First-principles data

* CeHf3N4 (R-3m): r2SCAN E_form -1.89 eV per atom
* Ag6Cl12Cr (R-3): r2SCAN E_form -0.77 eV per atom
* AgMg8 (Cmcm): r2SCAN E_form -0.04 eV per atom
* SiSnZr (C2/c): r2SCAN E_form -0.36 eV per atom
* zinc selenide (ZnSe) (P6_3mc): HSE06 E_form -0.87 eV per atom [experiment: ZnSe (stilleite, F-43m): formation enthalpy = -163 kJ/mol, or -0.845 eV/atom]
* B2O6ScY (R-3): r2SCAN+rVV10 E_form -3.36 eV per atom
* SnGeO4 (I-4): r2SCAN E_form -1.58 eV per atom
* AgS2Ta (P6_3/mmc): r2SCAN+rVV10 E_form -0.90 eV per atom
* SSb2Te2 (R-3m): r2SCAN+D4 E_form -0.19 eV per atom
* ordered MgSe0.8S0.2 (Cmc2_1): HSEsol E_form -1.44 eV per atom
* Zn2InPN4 (Pmn21): r2SCAN E_form -0.45 eV per atom
* Al5As3Se3 (Pmm2): HSE06 E_form -0.78 eV per atom
* Al3Fe2Si (Fd-3m): r2SCAN E_form -0.26 eV per atom
* As6Ir7Mg4 (Im-3m): r2SCAN E_form -0.51 eV per atom
* N2V3 (C2/m): r2SCAN E_form -1.11 eV per atom
* ordered Cd0.5Zn0.5Se (Pna2_1): r2SCAN+rVV10 E_form -0.77 eV per atom
* Sn3Zr5 (P6_3/mcm): PBEsol E_form -0.63 eV per atom [experiment: formation enthalpy = -569.6 kJ/mol, or -0.7379 eV/atom (direct synthesis calorimetry)]
* Cu2GaSr (R-3m): r2SCAN E_form -0.28 eV per atom
* alpha-beryllium chloride (Ibam): HSE06+D3 E_form -1.59 eV per atom [experiment: formation enthalpy = -490.8 kJ/mol (orthorhombic, 298 K)]
* C3K5N6 (Im-3m): r2SCAN E_form -0.47 eV per atom
* NbTe4Zr (C2/m): r2SCAN E_form -0.76 eV per atom
* monoclinic O6SbScSr2: HSE06 E_form -2.78 eV per atom
* tetragonal silicon disulfide: HSE06 E_form -0.71 eV per atom [experiment: SiS2 (Ibam): formation enthalpy = -250.6 kJ/mol (298 K)]
* orthorhombic perovskite CaCrO3: r2SCAN+U E_form -2.64 eV per atom
* GaO3Y (R-3): r2SCAN E_form -2.87 eV per atom
* Cd2P3SbSn2 (C2): r2SCAN+rVV10 E_form -0.11 eV per atom
* HgBiSb (Cm): PBEsol E_form 0.03 eV per atom
* Y2CTe (R-3m): r2SCAN E_form -1.09 eV per atom
* Al2AsBi (I-42d): HSE06+D3 E_form -0.21 eV per atom
* Li2Ba2In (C2/c): r2SCAN E_form -0.27 eV per atom
* LaP7 (P21/c): HSE06 E_form -0.53 eV per atom
* CuGa5Te8 (P-42m): r2SCAN E_form -0.38 eV per atom